First-principles data

r²SCAN+U predicts that Nd$_{2}$CoPtO$_{6}$ (P2$_{1}$/c, monoclinic) (remark: without scattering by spins) has a lattice thermal conductivity along a at 300 K by the Boltzmann equation in r2SCAN+U of 5.52 W/(m K), a lattice thermal conductivity along b at 300 K by the Boltzmann equation in r2SCAN+U of 5.09 W/(m K), a lattice thermal conductivity along c at 300 K by the Boltzmann equation in r2SCAN+U of 6.24 W/(m K), a lattice thermal conductivity in its best direction at 300 K by the Boltzmann equation in r2SCAN+U of 6.24 W/(m K) and a mean lattice thermal conductivity with one isotope of each element at 300 K by the Boltzmann equation in r2SCAN+U of 5.57 W/(m K).
r²SCAN+U predicts that NiAs$_{2}$O$_{6}$ (P$\bar{3}$1m, trigonal) (remark: without scattering by spins) has a lattice thermal conductivity along a at 300 K by the Boltzmann equation in r2SCAN+U of 26.07 W/(m K), a lattice thermal conductivity along b at 300 K by the Boltzmann equation in r2SCAN+U of 26.07 W/(m K), a lattice thermal conductivity along c at 300 K by the Boltzmann equation in r2SCAN+U of 15.09 W/(m K), a lattice thermal conductivity in its best direction at 300 K by the Boltzmann equation in r2SCAN+U of 26.07 W/(m K) and a mean lattice thermal conductivity with one isotope of each element at 300 K by the Boltzmann equation in r2SCAN+U of 22.61 W/(m K).
r²SCAN+U gives Ga2VO4 (Imma) (remark: without scattering by electrons or spins) a lattice thermal conductivity along a at 300 K by the Boltzmann equation in r2SCAN+U of 22.90 W/(m K), a lattice thermal conductivity along b at 300 K by the Boltzmann equation in r2SCAN+U of 22.98 W/(m K), a lattice thermal conductivity along c at 300 K by the Boltzmann equation in r2SCAN+U of 25.62 W/(m K), a lattice thermal conductivity in its best direction at 300 K by the Boltzmann equation in r2SCAN+U of 25.62 W/(m K) and a mean lattice thermal conductivity with one isotope of each element at 300 K by the Boltzmann equation in r2SCAN+U of 24.04 W/(m K).
r²SCAN+U predicts that MgNi$_{4}$O$_{8}$ (R$\bar{3}$m, rhombohedral) (remark: without scattering by spins) has a lattice thermal conductivity along a at 300 K by the Boltzmann equation in r2SCAN+U of 44.39 W/(m K), a lattice thermal conductivity along b at 300 K by the Boltzmann equation in r2SCAN+U of 44.39 W/(m K), a lattice thermal conductivity along c at 300 K by the Boltzmann equation in r2SCAN+U of 9.66 W/(m K), a lattice thermal conductivity in its best direction at 300 K by the Boltzmann equation in r2SCAN+U of 44.39 W/(m K) and a mean lattice thermal conductivity with one isotope of each element at 300 K by the Boltzmann equation in r2SCAN+U of 34.14 W/(m K).
r²SCAN+U gives CaNiGe$_{2}$O$_{6}$ (C2/c, monoclinic) (remark: without scattering by spins) a lattice thermal conductivity along a at 300 K by the Boltzmann equation in r2SCAN+U of 5.35 W/(m K), a lattice thermal conductivity along b at 300 K by the Boltzmann equation in r2SCAN+U of 4.61 W/(m K), a lattice thermal conductivity along c at 300 K by the Boltzmann equation in r2SCAN+U of 7.16 W/(m K), a lattice thermal conductivity in its best direction at 300 K by the Boltzmann equation in r2SCAN+U of 7.38 W/(m K) and a mean lattice thermal conductivity with one isotope of each element at 300 K by the Boltzmann equation in r2SCAN+U of 5.83 W/(m K).
r²SCAN+U predicts that CaAl$_{2}$(PO$_{4}$)$_{2}$F$_{2}$ (C2, monoclinic) has a lattice thermal conductivity along a at 300 K by the Boltzmann equation in r2SCAN+U of 5.86 W/(m K), a lattice thermal conductivity along b at 300 K by the Boltzmann equation in r2SCAN+U of 5.48 W/(m K), a lattice thermal conductivity along c at 300 K by the Boltzmann equation in r2SCAN+U of 5.92 W/(m K), a lattice thermal conductivity in its best direction at 300 K by the Boltzmann equation in r2SCAN+U of 6.68 W/(m K), a free path beyond which half of the heat is carried at 300 K by the Boltzmann equation in r2SCAN+U of 17.5 nm and a mean lattice thermal conductivity with one isotope of each element at 300 K by the Boltzmann equation in r2SCAN+U of 5.92 W/(m K).
r²SCAN+U predicts that Mg2VO3 (P-3m1) (remark: without scattering by spins) has a lattice thermal conductivity along a at 300 K by the Boltzmann equation in r2SCAN+U of 34.05 W/(m K), a lattice thermal conductivity along b at 300 K by the Boltzmann equation in r2SCAN+U of 34.05 W/(m K), a lattice thermal conductivity along c at 300 K by the Boltzmann equation in r2SCAN+U of 24.96 W/(m K), a lattice thermal conductivity in its best direction at 300 K by the Boltzmann equation in r2SCAN+U of 34.05 W/(m K) and a mean lattice thermal conductivity with one isotope of each element at 300 K by the Boltzmann equation in r2SCAN+U of 33.36 W/(m K).
r²SCAN+U gives Hg$_{2}$NiTeO$_{6}$ (R$\bar{3}$, rhombohedral) (remark: without scattering by spins) a lattice thermal conductivity along a at 300 K by the Boltzmann equation in r2SCAN+U of 3.22 W/(m K), a lattice thermal conductivity along b at 300 K by the Boltzmann equation in r2SCAN+U of 3.22 W/(m K), a lattice thermal conductivity along c at 300 K by the Boltzmann equation in r2SCAN+U of 2.94 W/(m K), a lattice thermal conductivity in its best direction at 300 K by the Boltzmann equation in r2SCAN+U of 3.22 W/(m K) and a mean lattice thermal conductivity with one isotope of each element at 300 K by the Boltzmann equation in r2SCAN+U of 3.15 W/(m K).
r²SCAN+U gives BiFeO4 (I41md) (remark: without scattering by spins) a lattice thermal conductivity along a at 300 K by the Boltzmann equation in r2SCAN+U of 10.45 W/(m K), a lattice thermal conductivity along b at 300 K by the Boltzmann equation in r2SCAN+U of 10.45 W/(m K), a lattice thermal conductivity along c at 300 K by the Boltzmann equation in r2SCAN+U of 12.80 W/(m K), a lattice thermal conductivity in its best direction at 300 K by the Boltzmann equation in r2SCAN+U of 12.80 W/(m K) and a mean lattice thermal conductivity with one isotope of each element at 300 K by the Boltzmann equation in r2SCAN+U of 11.24 W/(m K).
r²SCAN+U predicts that schafarzikite-type MnSb$_{2}$O$_{4}$ (remark: without scattering by spins) has a lattice thermal conductivity along a at 300 K by the Boltzmann equation in r2SCAN+U of 2.43 W/(m K), a lattice thermal conductivity along b at 300 K by the Boltzmann equation in r2SCAN+U of 2.43 W/(m K), a lattice thermal conductivity along c at 300 K by the Boltzmann equation in r2SCAN+U of 3.23 W/(m K), a lattice thermal conductivity in its best direction at 300 K by the Boltzmann equation in r2SCAN+U of 3.23 W/(m K) and a mean lattice thermal conductivity with one isotope of each element at 300 K by the Boltzmann equation in r2SCAN+U of 2.71 W/(m K).
r²SCAN+U gives HoCrTeO$_{6}$ (P$\bar{3}$1c, trigonal) (remark: without scattering by spins) a lattice thermal conductivity along a at 300 K by the Boltzmann equation in r2SCAN+U of 12.78 W/(m K), a lattice thermal conductivity along b at 300 K by the Boltzmann equation in r2SCAN+U of 12.78 W/(m K), a lattice thermal conductivity along c at 300 K by the Boltzmann equation in r2SCAN+U of 10.71 W/(m K), a lattice thermal conductivity in its best direction at 300 K by the Boltzmann equation in r2SCAN+U of 12.78 W/(m K) and a mean lattice thermal conductivity with one isotope of each element at 300 K by the Boltzmann equation in r2SCAN+U of 12.19 W/(m K).
In experiments on NiFe2O4 (Fd-3m), the thermal conductivity is 12.3 W/(m K) (polycrystal, 93.3% dense, 300 K, laser flash diffusivity). In experiments on NiFe2O4 (inverse spinel, Fd-3m), the thermal conductivity is 3.8 W/(m K) (298 K, approximate value). r²SCAN+U gives inverse spinel NiFe$_{2}$O$_{4}$ (Imma, orthorhombic) (remark: without scattering by spins) a lattice thermal conductivity along a at 300 K by the Boltzmann equation in r2SCAN+U of 29.95 W/(m K), a lattice thermal conductivity along b at 300 K by the Boltzmann equation in r2SCAN+U of 29.54 W/(m K), a lattice thermal conductivity along c at 300 K by the Boltzmann equation in r2SCAN+U of 27.79 W/(m K), a lattice thermal conductivity in its best direction at 300 K by the Boltzmann equation in r2SCAN+U of 29.95 W/(m K) and a mean lattice thermal conductivity with one isotope of each element at 300 K by the Boltzmann equation in r2SCAN+U of 29.38 W/(m K).
r²SCAN+U gives LiNi$_{3}$AlO$_{5}$ (C2/m, monoclinic) (remark: without scattering by spins) a lattice thermal conductivity along a at 300 K by the Boltzmann equation in r2SCAN+U of 13.19 W/(m K), a lattice thermal conductivity along b at 300 K by the Boltzmann equation in r2SCAN+U of 8.96 W/(m K), a lattice thermal conductivity along c at 300 K by the Boltzmann equation in r2SCAN+U of 11.70 W/(m K), a lattice thermal conductivity in its best direction at 300 K by the Boltzmann equation in r2SCAN+U of 13.23 W/(m K) and a mean lattice thermal conductivity with one isotope of each element at 300 K by the Boltzmann equation in r2SCAN+U of 11.28 W/(m K).
r²SCAN+U predicts that olivine-type LiMgAsO$_{4}$ has a lattice thermal conductivity along a at 300 K by the Boltzmann equation in r2SCAN+U of 2.48 W/(m K), a lattice thermal conductivity along b at 300 K by the Boltzmann equation in r2SCAN+U of 4.02 W/(m K), a lattice thermal conductivity along c at 300 K by the Boltzmann equation in r2SCAN+U of 3.74 W/(m K), a lattice thermal conductivity in its best direction at 300 K by the Boltzmann equation in r2SCAN+U of 4.02 W/(m K), a free path beyond which half of the heat is carried at 300 K by the Boltzmann equation in r2SCAN+U of 21.2 nm and a mean lattice thermal conductivity with one isotope of each element at 300 K by the Boltzmann equation in r2SCAN+U of 3.43 W/(m K).
r²SCAN+U predicts that BaCoTeO6 (P312) (remark: without scattering by spins) has a lattice thermal conductivity along a at 300 K by the Boltzmann equation in r2SCAN+U of 7.48 W/(m K), a lattice thermal conductivity along b at 300 K by the Boltzmann equation in r2SCAN+U of 6.40 W/(m K), a lattice thermal conductivity along c at 300 K by the Boltzmann equation in r2SCAN+U of 4.26 W/(m K), a lattice thermal conductivity in its best direction at 300 K by the Boltzmann equation in r2SCAN+U of 7.48 W/(m K) and a mean lattice thermal conductivity with one isotope of each element at 300 K by the Boltzmann equation in r2SCAN+U of 6.09 W/(m K).
r²SCAN+U gives Sr$_{2}$CuAs$_{2}$O$_{8}$ (C2/m, monoclinic) (remark: without scattering by spins) a lattice thermal conductivity along a at 300 K by the Boltzmann equation in r2SCAN+U of 5.62 W/(m K), a lattice thermal conductivity along b at 300 K by the Boltzmann equation in r2SCAN+U of 7.85 W/(m K), a lattice thermal conductivity along c at 300 K by the Boltzmann equation in r2SCAN+U of 8.32 W/(m K), a lattice thermal conductivity in its best direction at 300 K by the Boltzmann equation in r2SCAN+U of 8.66 W/(m K) and a mean lattice thermal conductivity with one isotope of each element at 300 K by the Boltzmann equation in r2SCAN+U of 7.39 W/(m K).
r²SCAN+U predicts that MnCr2O4 (Fd-3m) (remark: without scattering by spins) has a lattice thermal conductivity along a at 300 K by the Boltzmann equation in r2SCAN+U of 36.01 W/(m K), a lattice thermal conductivity along b at 300 K by the Boltzmann equation in r2SCAN+U of 36.01 W/(m K), a lattice thermal conductivity along c at 300 K by the Boltzmann equation in r2SCAN+U of 36.01 W/(m K), a lattice thermal conductivity in its best direction at 300 K by the Boltzmann equation in r2SCAN+U of 36.01 W/(m K) and a mean lattice thermal conductivity with one isotope of each element at 300 K by the Boltzmann equation in r2SCAN+U of 36.28 W/(m K).
r²SCAN+U gives ZrWO$_{4}$ (I4$_{1}$/amd, tetragonal) (remark: without scattering by spins) a lattice thermal conductivity along a at 300 K by the Boltzmann equation in r2SCAN+U of 14.37 W/(m K), a lattice thermal conductivity along b at 300 K by the Boltzmann equation in r2SCAN+U of 14.37 W/(m K), a lattice thermal conductivity along c at 300 K by the Boltzmann equation in r2SCAN+U of 14.70 W/(m K), a lattice thermal conductivity in its best direction at 300 K by the Boltzmann equation in r2SCAN+U of 14.70 W/(m K) and a mean lattice thermal conductivity with one isotope of each element at 300 K by the Boltzmann equation in r2SCAN+U of 14.55 W/(m K).
r²SCAN+U+rVV10 predicts that ScCrCl$_{6}$ (P$\bar{3}$1c, trigonal) (remark: without scattering by spins) has a lattice thermal conductivity along a at 300 K by the Boltzmann equation in r2SCAN+U of 4.74 W/(m K), a lattice thermal conductivity along b at 300 K by the Boltzmann equation in r2SCAN+U of 4.74 W/(m K), a lattice thermal conductivity along c at 300 K by the Boltzmann equation in r2SCAN+U of 0.87 W/(m K), a mean lattice thermal conductivity with one isotope of each element at 300 K by the Boltzmann equation in r2SCAN+U of 3.50 W/(m K) and a lattice thermal conductivity in r2SCAN+U with dispersion forces at 300 K in the best direction of 4.74 W/(m K).
r²SCAN+U gives LaMnSbO$_{6}$ (P312, trigonal) (remark: without scattering by spins) a lattice thermal conductivity along a at 300 K by the Boltzmann equation in r2SCAN+U of 9.22 W/(m K), a lattice thermal conductivity along b at 300 K by the Boltzmann equation in r2SCAN+U of 9.22 W/(m K), a lattice thermal conductivity along c at 300 K by the Boltzmann equation in r2SCAN+U of 7.19 W/(m K), a lattice thermal conductivity in its best direction at 300 K by the Boltzmann equation in r2SCAN+U of 9.22 W/(m K) and a mean lattice thermal conductivity with one isotope of each element at 300 K by the Boltzmann equation in r2SCAN+U of 8.56 W/(m K).
r²SCAN+U gives RaMn$_{2}$O(AsO$_{4}$)$_{2}$ (C2, monoclinic) (remark: without scattering by spins) a lattice thermal conductivity along a at 300 K by the Boltzmann equation in r2SCAN+U of 3.65 W/(m K), a lattice thermal conductivity along b at 300 K by the Boltzmann equation in r2SCAN+U of 2.43 W/(m K), a lattice thermal conductivity along c at 300 K by the Boltzmann equation in r2SCAN+U of 1.98 W/(m K), a lattice thermal conductivity in its best direction at 300 K by the Boltzmann equation in r2SCAN+U of 3.66 W/(m K) and a mean lattice thermal conductivity with one isotope of each element at 300 K by the Boltzmann equation in r2SCAN+U of 2.68 W/(m K).
r²SCAN+U predicts that murdochite-type Ni$_{6}$MnO$_{8}$ (remark: without scattering by spins) has a lattice thermal conductivity along a at 300 K by the Boltzmann equation in r2SCAN+U of 16.65 W/(m K), a lattice thermal conductivity along b at 300 K by the Boltzmann equation in r2SCAN+U of 16.65 W/(m K), a lattice thermal conductivity along c at 300 K by the Boltzmann equation in r2SCAN+U of 16.65 W/(m K), a lattice thermal conductivity in its best direction at 300 K by the Boltzmann equation in r2SCAN+U of 16.65 W/(m K) and a mean lattice thermal conductivity with one isotope of each element at 300 K by the Boltzmann equation in r2SCAN+U of 16.95 W/(m K).
r²SCAN+U gives MgV$_{5}$O$_{12}$ (P1, triclinic) (remark: without scattering by spins) a lattice thermal conductivity along a at 300 K by the Boltzmann equation in r2SCAN+U of 2.69 W/(m K), a lattice thermal conductivity along b at 300 K by the Boltzmann equation in r2SCAN+U of 2.02 W/(m K), a lattice thermal conductivity along c at 300 K by the Boltzmann equation in r2SCAN+U of 2.07 W/(m K), a lattice thermal conductivity in its best direction at 300 K by the Boltzmann equation in r2SCAN+U of 2.75 W/(m K) and a mean lattice thermal conductivity with one isotope of each element at 300 K by the Boltzmann equation in r2SCAN+U of 2.20 W/(m K).
r²SCAN+U gives KZrVF$_{7}$ (Pnna, orthorhombic) (remark: without scattering by spins) a lattice thermal conductivity along a at 300 K by the Boltzmann equation in r2SCAN+U of 1.15 W/(m K), a lattice thermal conductivity along b at 300 K by the Boltzmann equation in r2SCAN+U of 1.24 W/(m K), a lattice thermal conductivity along c at 300 K by the Boltzmann equation in r2SCAN+U of 0.95 W/(m K), a lattice thermal conductivity in its best direction at 300 K by the Boltzmann equation in r2SCAN+U of 1.24 W/(m K) and a mean lattice thermal conductivity with one isotope of each element at 300 K by the Boltzmann equation in r2SCAN+U of 1.12 W/(m K).